Computed values

When Y$_8$NbPd$_7$Bi$_8$ (F$\bar{4}$3m) is calculated with r²SCAN, the maximum local magnetic moment is 2.02 μ_B, the magnetization is 0.00 T, the magnitude of the spin polarisation P at the Fermi energy is 0.00 % and the energetic preference for ferromagnetism over the lowest-lying alternative ordering is -53 meV per magnetic atom. We ran r²SCAN on Mn$_3$FeCo$_4$ (P4/mmm) and found that its maximum local magnetic moment is 3.13 μ_B, its magnetization is 2.17 T, its magnitude of the spin polarisation P at the Fermi energy is 79 % and its energetic preference for ferromagnetism over the lowest-lying alternative ordering is 86 meV per magnetic atom. We ran r²SCAN on V$_7$W (R$\bar{3}$m) (remark: the magnetic order is undecided) and found that its maximum local magnetic moment is 0.63 μ_B, its magnetization is 0.00 T, its magnitude of the spin polarisation P at the Fermi energy is 0.00 % and its energetic preference for ferromagnetism over the lowest-lying alternative ordering is -4 meV per magnetic atom. When CuCr2O4 (I41/amd) is measured, the ordered moment is 2.61 μB (for Cr, the total of its ferrimagnetic and antiferromagnetic components, at 2 K, by neutron diffraction, on a powder) and the saturation moment per atom is 0.071 μB (tetragonal spinel (c/a < 1), approximate). We ran r²SCAN+rVV10 on tetragonal CuCr$_2$O$_4$ (I4$_1$/amd) and found that its maximum local magnetic moment is 2.29 μ_B, its magnetization is 0.00 T and its energetic preference for ferromagnetism over the lowest-lying alternative ordering is -5 meV per magnetic atom. We ran r²SCAN+rVV10 on CaCu5-type LaNi$_5$ (P6/mmm) and found that its maximum local magnetic moment is 0.49 μ_B, its magnetization is 0.25 T, its magnitude of the spin polarisation P at the Fermi energy is 56 % and its energetic preference for ferromagnetism over the lowest-lying alternative ordering is 24 meV per magnetic atom. We ran r²SCAN+U on Y24Cu7VO48 (P1) (remark: the magnetic order is undecided) and found that its maximum local magnetic moment is 0.71 μ_B, its magnetization is 0.00 T and its energetic preference for ferromagnetism over the lowest-lying alternative ordering is 0.0 meV per magnetic atom. When Mg$_{18}$Zn$_8$TiO$_{27}$ (R$\bar{3}$m) is calculated with r²SCANh (remark: the magnetic order is undecided), the maximum local magnetic moment is 1.34 μ_B and the magnetization is 0.05 T. When Zn$_{26}$InS$_{27}$ (F$\bar{4}$3m) is calculated with r²SCANh (remark: the magnetic order is undecided), the maximum local magnetic moment is 0.12 μ_B and the magnetization is 0.01 T. We ran r²SCAN on Ti$_2$Te (Pnma) (remark: the magnetic order is undecided) and found that its maximum local magnetic moment is 0.27 μ_B, its magnetization is 0.00 T, its magnitude of the spin polarisation P at the Fermi energy is 0.00 % and its energetic preference for ferromagnetism over the lowest-lying alternative ordering is -1 meV per magnetic atom. When NbAu (P4/nmm) is calculated with r²SCAN (remark: the magnetic order is undecided), the maximum local magnetic moment is 0.40 μ_B, the magnetization is 0.00 T, the magnitude of the spin polarisation P at the Fermi energy is 0.00 % and the energetic preference for ferromagnetism over the lowest-lying alternative ordering is -4 meV per magnetic atom. We ran r²SCAN on RbGd$_2$CuSe$_4$ (Cmcm) and found that its maximum local magnetic moment is 6.98 μ_B, its magnetization is 0.00 T and its energetic preference for ferromagnetism over the lowest-lying alternative ordering is -4 meV per magnetic atom. When Ni2MnSe3 (P21/m) is calculated with r²SCAN+rVV10, the maximum local magnetic moment is 3.67 μ_B, the magnetization is 0.00 T, the magnitude of the spin polarisation P at the Fermi energy is 0.00 % and the energetic preference for ferromagnetism over the lowest-lying alternative ordering is -6 meV per magnetic atom.